Calculated properties

As measured, unstrained Cs2TiF6 (P-3m1) has a volume of 18.59 Å³/atom (295 K, diffraction). Calculations on Cs$_{2}$TiF$_{6}$ (P$\bar{3}$m1) ((0001) plane strained biaxially by -0.75%) with PET-OMat-S+D3(BJ) (machine-learned potential) yield a volume of 19 Å³ per atom.
Calculations on Ni3Pd (Fm-3m) (at 4 GPa) with DFT (PBE) yield a volume of 12 Å³ per atom.
With DFT (PBE), we obtain for NaBi3 (Pm-3m) a volume of 31 Å³ per atom.
When unstrained C (Fd-3m) is measured, the volume is 5.67 Å³/atom (293 K, diffraction). With GFN1-xTB (tight binding), we obtain for C (R$\bar{3}$m) (+0.5% uniaxial strain parallel to [1$\bar{1}$00]) a volume of 9 Å³ per atom.
With DFT (PBEsol), we obtain for Cu$_{2}$CdSnO$_{4}$ (I4mm) a volume of 12 Å³ per atom.
Calculations on RbKAl$_{2}$Cl$_{8}$ (Cmmm) with DFT (PBEsol) yield a volume of 26 Å³ per atom.
When unstrained GaP (F-43m) is measured, the volume is 20.24 Å³/atom (diffraction). Calculations on wurtzite GaP (P6$_{3}$mc) ((10$\bar{1}$0) plane strained biaxially by +1%) with CHGNet 0.3.0 (machine-learned potential) yield a volume of 21 Å³ per atom.
Calculations on In$_{2}$GaAlAs$_{4}$ (R3m) with PBE+D3(BJ) yield a volume of 26 Å³ per atom.
In experiments on unstrained K2PO3F (Pnma), the volume is 16.29 Å³/atom (diffraction). With DFT (PBEsol), we obtain for K$_{2}$PO$_{3}$F (Pnma) (-1.2% uniaxial strain parallel to [100]) a volume of 16 Å³ per atom.
With MACE-MPA-0 (machine-learned potential), we obtain for BaGeSi$_{3}$O$_{9}$ (P$\bar{6}$c2) a volume of 13 Å³ per atom.
With SevenNet-0 (machine-learned potential), we obtain for VWO$_{5}$ (Amm2) a volume of 13 Å³ per atom.
With DFT (PBE), we obtain for HfNbC$_{2}$ (P4/mmm) a volume of 12 Å³ per atom.
With DFT (PBE), we obtain for LaScN2 (P4/mmm) a volume of 15 Å³ per atom.
With r2SCAN meta-GGA, we obtain for Au3CuSn2 (Immm) a volume of 19 Å³ per atom.
When unstrained Li2O (Fm-3m) is measured, the volume is 8.19 Å³/atom (diffraction). Calculations on antifluorite Li$_{2}$O ((111) plane strained biaxially by +1.6%) with DFT (PBEsol) yield a volume of 8 Å³ per atom.
With SevenNet-l3i5 (machine-learned potential), we obtain for Ti3Fe6Sn2C (P-3m1) a volume of 13 Å³ per atom.